Calculated properties

When CuMnVO$_{4}$ (copper manganese vanadium oxide) (space group Cmcm) is calculated with PBE+U, the volume is 12.1 Å³ per atom. Experiment gives it a volume of 11.67 Å³/atom (293 K, diffraction).